Task: estimate the r2SCAN result for an O atom (bonded to 1 In, 1 Ga and 1 Zn; to 1 In, 1 Ga and 2 Zn without the defect; 2.88 Å from the defect) at interstitial H (charge -1; as H on metal; nearest metals Zn at 1.7 Å, Zn at 1.7 Å, Zn at 2.4 Å, Zn at 2.5 Å and Zn at 3.0 Å) in amorphous InGaZnO4 (cooled at 270 K/ps) (remark: not checked against measurements; a learned potential made the glass; usually not the lowest form at this charge; without the cell's charged background, about 0.2 eV higher per unit of positive charge; with the core hole its sign may differ).
Answer: initial-state O 1s binding-energy shift (relative to its element's mean in the defect-free film) -0.52 eV and initial-state O 1s binding-energy shift (relative to the same atom without the defect) -0.62 eV

Task: estimate the PBEsol result for cerium-doped ZrO₂ in the polar Pca2_1 phase, Ce on 6.25% of cation sites ((111) film at -3% biaxial strain, one quasi-random Zr30Ce2O64 cell, uniform polarization reversal with oxygen crossing the cation planes, through Pbcm) (remark: not checked against measurements).
Answer: switching barrier 108.2 meV per formula unit, energy of the reversed state relative to the start, with the dopants left in place 8.0 meV per formula unit and spontaneous polarization (half the charge switched along c) 66.2 μC/cm²

Task: estimate the r2SCAN-D4//PBE0-D3(BJ) result for the gas-phase reaction [LaBr3]2 → 2 LaBr3 (remark: not checked against measurements).
Answer: dissociation enthalpy at 298 K 182.5 kJ/mol

Q: What does PBEsol give for the band of the antisymmetric Al-O stretch of OH bonded to two Al (mixed with the skeletal bend at Al bonded to six O; bend of OH bonded to two Al; one mode per cell) at the reacting site after the step O-H* + O-HfCl3* → (O)2HfCl2* + HCl (earlier: HfCl4 binds at O-H and loses Cl as HCl) on hydroxylated (0001) surface of α-Al₂O₃ at a bridging OH coverage of 15.3 nm⁻² (1.4 nm² cell) (remark: such values missed their lab check in r2SCAN+rVV10; the product may have lower forms; less sure, as it couples to atoms that were held)?
A: The harmonic wavenumber is 600 cm-1.

Q: What does r2SCAN+rVV10 on rescaled rev-vdW-DF2 geometries give for a substitutional O impurity at a lattice site 4.5 Å beneath the (0001) surface of Ti (O relaxes off the site) (remark: the same calculation in rev-vdW-DF2 missed its lab check on pure metals; magnetic, but relaxed without spin)?
A: The substitution energy (O taken from gaseous H2O minus H2, Ti returned to solid Ti) is -1.41 eV.

Task: estimate the r2SCAN + Boltzmann transport with a constant mean free path result for filled skutterudite BaOs₄Sb₁₂ (r2SCAN structure) (remark: this method missed its lab check; the bands' parts of the mean Hall coefficient nearly cancel, so unequal scattering could change even its sign).
Answer: ordinary weak-field Hall coefficient at 295 K (negative if electron-like) 5.98 ×10⁻¹⁰ m³/C

Q: What does r2SCAN give for LaGaBi₂ in P6/mmm, No. 191 (remark: without dispersion, so weakly bound layers or chains may lie too far apart)?
A: The lattice constant a is 13.711 Å and the lattice constant c is 4.383 Å.
Experiment gives it a = 13.548, c = 4.394 Å (295 K, diffraction).

Q: What does r2SCAN+rVV10 give for layered hexagonal (held flat) AlN with B on 8.33% of the cation sites (clamped to the wurtzite phase's (0001) plane at +2% biaxial strain, one quasi-random Al44B4N48 cell)?
A: The volume per cation site is 18.71 Å³, the c/a ratio is 1.419 and the mean in-plane stress (positive if tensile) is -13.4 GPa.